Benchmark for Ti3Al (P63/mmc)

Band gap
- lab: 0 eV (metallic, no gap)
- calculated, SCAN: 0.00 eV
- calculated, HISS+SOC: 0.00 eV
- calculated, LDA: 0.00 eV
- calculated, PBEsol: 0.00 eV
- calculated, PBE: 0.00 eV
- calculated, BEEF-vdW: 0.00 eV
- calculated, rSCAN: 0.00 eV
- calculated, HSE12: 0.00 eV
- calculated, TPSS: 0.00 eV
- calculated, r²SCAN: 0.00 eV
- calculated, HISS: 0.00 eV
- calculated, HSE03: 0.00 eV
- calculated, HSE06: 0.00 eV
- calculated, WC: 0.00 eV

C12
- lab: 87.8 GPa
- lab: 89 GPa (single crystal, rectangular parallelepiped resonance)
- calculated, r²SCAN: 91.9 GPa
- calculated, PET-OMAD-S (machine-learned potential): 828.8 GPa
- calculated, PBEsol: 92.61 GPa

C11
- lab: 183.2 GPa (single crystal, rectangular parallelepiped resonance)
- lab: 176.2 GPa
- calculated, r²SCAN: 197.4 GPa
- calculated, PBEsol: 196.4 GPa
- calculated, PET-OMAD-S (machine-learned potential): -571.4 GPa

C13
- lab: 62.6 GPa (single crystal, rectangular parallelepiped resonance)
- lab: 61.2 GPa
- calculated, PBEsol: 68.98 GPa
- calculated, PET-OMAD-S (machine-learned potential): 71.55 GPa
- calculated, r²SCAN: 63.8 GPa

Formation energy
- lab: -100.4 kJ/mol, or -0.2602 eV/atom (formation enthalpy, 300 K)
- calculated, PBEsol: -0.287 eV/atom
- calculated, HSE06: -0.304 eV/atom
- calculated, PET-OMat-S (machine-learned potential): -0.278 eV/atom
- calculated, SevenNet-l3i5 (machine-learned potential): -0.326 eV/atom
- calculated, optB88-vdW: -0.286 eV/atom
- calculated, LDA: -0.298 eV/atom
- calculated, N12: -0.283 eV/atom
- calculated, MACE-MPA-0+D3(BJ) (machine-learned potential): -0.296 eV/atom
- calculated, TPSS: -0.289 eV/atom
- calculated, r2SCAN+D3(BJ)-ATM: -0.312 eV/atom
- calculated, PBE: -0.282 eV/atom
- calculated, WC: -0.295 eV/atom
- calculated, r²SCAN: -0.309 eV/atom
- calculated, MACE-MPA-0 (machine-learned potential): -0.287 eV/atom

C33
- lab: 225.1 GPa (single crystal, rectangular parallelepiped resonance)
- lab: 218.7 GPa
- calculated, r²SCAN: 245.2 GPa
- calculated, PET-OMAD-S (machine-learned potential): 189 GPa
- calculated, PBEsol: 242.7 GPa